{"formula": "CoFeGaV", "sg": "F-43m, cubic", "xc": "SevenNet-l3i5 (machine-learned potential)", "mean atomic volume [Å³ per atom]": 12}
{"formula": "K2NbS4V", "sg": "P-6m2, hexagonal", "xc": "SevenNet-0 (machine-learned potential)", "lowest zone-centre optic mode frequency (negative when imaginary) [1/cm]": 49.15}
{"formula": "fluorite-type Al2Au", "case": "+1% equibiaxial strain in (111)", "xc": "EAM (force field)", "mean atomic volume [Å³ per atom]": 19, "measured": "unstrained Al2Au (Fm-3m): volume 18.00 Å³/atom (diffraction)"}
{"formula": "Al2AsB2N3", "sg": "Imm2, orthorhombic", "xc": "RPA@r2SCAN", "enthalpy of formation [eV atom⁻¹]": -0.5}